{"formula": "ordered PbS0.75Se0.25", "sg": "I4/mmm", "xc": "r²SCAN", "a [Å]": 6.030, "c-axis lattice parameter [Å]": 12.05, "mass density [g/cc]": 7.610, "average nearest-neighbor distance [Å]": 2.987}
{"formula": "cubic BaFeO3", "sg": "Pm-3m", "case": "at 6 GPa", "xc": "r²SCAN", "a [Å]": 3.894, "mass density [g/cc]": 6.785, "average nearest-neighbor distance [Å]": 2.108, "minimum first-shell distance around Ba [Å]": 2.753, "maximum first-shell Ba–neighbour separation r_max [Å]": 2.753, "(V − V_0)/V_0 [%]": -3.446, "lab value": "BaFeO3 (cubic perovskite, Pm-3m) at ambient pressure: a = 3.97 Å (powder); BaFeO3 (perovskite type) at ambient pressure: density = 6.303 g/cm³ (X-ray cell volume)"}
{"formula": "In3GaS3Se3", "sg": "R3", "case": "-1% biaxial strain in the (0001) plane", "xc": "r²SCAN", "a [Å]": 6.593, "c-axis lattice parameter [Å]": 18.09, "mass density [g/cc]": 5.467, "average nearest-neighbor distance [Å]": 2.555, "minimum first-shell distance around Se [Å]": 2.636, "maximum first-shell Se–neighbour separation r_max [Å]": 2.812}
{"formula": "LiAgGa2S4", "sg": "I-42m", "case": "+2.4% biaxial strain in the (001) plane", "xc": "HSE", "a [Å]": 5.409, "c-axis lattice parameter [Å]": 11.59, "mass density [g/cc]": 3.747, "average nearest-neighbor distance [Å]": 2.360, "minimum first-shell distance around Ag [Å]": 2.547, "maximum first-shell Ag–neighbour separation r_max [Å]": 2.547}
{"formula": "Sn2Ge2SSe3", "sg": "R3m", "case": "+0.75% uniaxial strain along [11-20]", "xc": "r²SCAN", "a [Å]": 4.019, "c-axis lattice parameter [Å]": 43.27, "mass density [g/cc]": 5.338, "average nearest-neighbor distance [Å]": 2.698, "minimum first-shell distance around Sn [Å]": 2.695, "maximum first-shell Sn–neighbour separation r_max [Å]": 3.331}
{"formula": "HfZrCo2Zn", "sg": "C2", "xc": "r²SCAN", "a [Å]": 6.568, "unit-cell parameter b [Å]": 7.366, "c-axis lattice parameter [Å]": 4.039, "mass density [g/cc]": 9.762, "average nearest-neighbor distance [Å]": 2.456, "average nearest-neighbor distance around Zn (CN = 4) [Å]": 2.477}
{"formula": "CuAgGa2Br8", "sg": "C2", "case": "at 6 GPa", "xc": "r²SCAN", "a [Å]": 7.510, "unit-cell parameter b [Å]": 10.31, "c-axis lattice parameter [Å]": 7.616, "mass density [g/cc]": 5.348, "minimum first-shell distance around Ag [Å]": 2.552, "maximum first-shell Ag–neighbour separation r_max [Å]": 2.581}
{"formula": "wurtzite-derived Mg2PN3", "case": "+1% biaxial strain in the (100) plane", "xc": "r²SCAN", "a [Å]": 9.661, "unit-cell parameter b [Å]": 5.710, "c-axis lattice parameter [Å]": 4.754, "mass density [g/cc]": 3.080, "average nearest-neighbor distance [Å]": 1.782, "minimum first-shell distance around Mg [Å]": 2.070, "lab value": "Mg2PN3 (Cmc21): a = 9.759, b = 5.635, c = 4.743 Å (diffraction, on the paper's own axes)"}
{"formula": "Rb2ZrClI3Br2", "sg": "Cm", "xc": "r²SCAN", "a [Å]": 10.61, "unit-cell parameter b [Å]": 11.71, "c-axis lattice parameter [Å]": 7.696, "mass density [g/cc]": 3.947, "average nearest-neighbor distance [Å]": 2.862, "cell angle beta (conventional cell) [degrees]": 132.5}
{"formula": "YSc5WO12", "sg": "P1", "case": "+2% biaxial strain in the (001) plane", "xc": "r²SCAN", "a [Å]": 6.181, "unit-cell parameter b [Å]": 6.277, "c-axis lattice parameter [Å]": 6.112, "mass density [g/cc]": 5.041, "average nearest-neighbor distance [Å]": 2.018, "minimum first-shell distance around O [Å]": 1.906}
{"formula": "CaMg3La2", "sg": "P4/mmm", "xc": "r²SCAN", "a [Å]": 3.992, "c-axis lattice parameter [Å]": 11.88, "mass density [g/cc]": 3.426, "average nearest-neighbor distance [Å]": 3.436, "average nearest-neighbor distance around Ca (CN = 14) [Å]": 3.682}
{"formula": "AuLiCuPSe4", "sg": "I-4", "xc": "HSE", "a [Å]": 5.757, "c-axis lattice parameter [Å]": 10.81, "mass density [g/cc]": 5.696, "average nearest-neighbor distance [Å]": 2.343, "minimum first-shell distance around Cu [Å]": 2.424, "maximum first-shell Cu–neighbour separation r_max [Å]": 2.424}